Calculations on tetragonal ordered Hf₀.₄Zr₀.₆O₂ in I4/mmm with MACE-MPA-0 (machine-learned potential) yield a V/N of 11.2 Å³/atom. With MACE-MPA-0 (machine-learned potential), we obtain for rhombohedral ordered ZnIn₀.₅Al₁.₅O₄ in R-3m a V/N of 10.7 Å³/atom. With GGA-PBE, we obtain for orthorhombic In₆V₆Hf in Cmmm a V/N of 18.6 Å³/atom. Calculations on rhombohedral ordered PdSn₀.₇₅Si₀.₂₅ in R3 with PET-MAD-S 1.6 (machine-learned potential) yield a V/N of 17.9 Å³/atom. With GGA-PBEsol, we obtain for Si5C4Ge in Imm2 (-2% uniaxial strain along [010]) a V/N of 11.8 Å³/atom. Calculations on orthorhombic AgCoSi₂ in Pmn2₁ with GGA-PBE yield a V/N of 15.2 Å³/atom. With PET-MAD-S 1.6 (machine-learned potential), we obtain for rhombohedral ordered Mg₀.₅Zn₀.₅Se in R-3m (at 1 GPa) a V/N of 19.5 Å³/atom. With GGA-PBE, we obtain for Sr3Zr2HfO9 in P4/mmm a V/N of 14.4 Å³/atom. With GGA-PBE, we obtain for monoclinic ordered CGe₀.₆Si₀.₄ in Cm a V/N of 11.8 Å³/atom. With GGA-PBEsol, we obtain for rock salt HfC a V/N of 12.3 Å³/atom. Calculations on Ge3N4 in I-43d (-1.5% biaxial strain in the (111) plane) with GGA-PBEsol yield a V/N of 11.0 Å³/atom. Calculations on rhombohedral GaZnAg₄La₂ in R-3m with GGA-PBE yield a V/N of 22.9 Å³/atom. Calculations on AgNiAsCl in R3m with PET-MAD-S 1.6 (machine-learned potential) yield a V/N of 18.1 Å³/atom. Calculations on monoclinic GeSi₂N₄ in Pm (at 5 GPa) with GGA-PBE yield a V/N of 11.1 Å³/atom. Calculations on orthorhombic ordered BaZr₀.₅Ti₀.₅O₃ in Pmm2 with MACE-MPA-0+D3(BJ) (machine-learned potential) yield a V/N of 14.2 Å³/atom. With GGA-PBE, we obtain for rhombohedral TiBaO₃ a V/N of 13.7 Å³/atom. Experimentally, TiBaO3 (R3m) has a volume of 12.84 Å³/atom (diffraction). Calculations on CuPt-ordered GaAs₀.₅Sb₀.₅ (-3% uniaxial strain along [1-100]) with DFT-LDA yield a V/N of 24.6 Å³/atom. Calculations on tetragonal Ir₂GeSi₂ in I4/mmm with MACE-MPA-0 (machine-learned potential) yield a V/N of 15.9 Å³/atom. With PBE+D4, we obtain for hexagonal ordered In₀.₅Ga₀.₅S in P-6m2 a V/N of 23.6 Å³/atom. With GFN1-xTB (tight binding), we obtain for rhombohedral ordered In₀.₈Al₀.₂P in R3m a V/N of 25.4 Å³/atom. Calculations on fcc Ti with DFT-LDA yield a V/N of 16.1 Å³/atom. Experiment gives Ti (P63/mmc) a volume of 17.66 Å³/atom (diffraction). With PET-MAD-S 1.6 (machine-learned potential), we obtain for monoclinic Sc₂GeHfO₇ in Cm (-1% biaxial strain in the (001) plane) a V/N of 13.3 Å³/atom. With PET-OMAD-S (machine-learned potential), we obtain for rhombohedral AgNCO in R3m a V/N of 14.5 Å³/atom. With GGA-PBE, we obtain for tetragonal NiCoTiSi₂ in I-4m2 a V/N of 12.9 Å³/atom.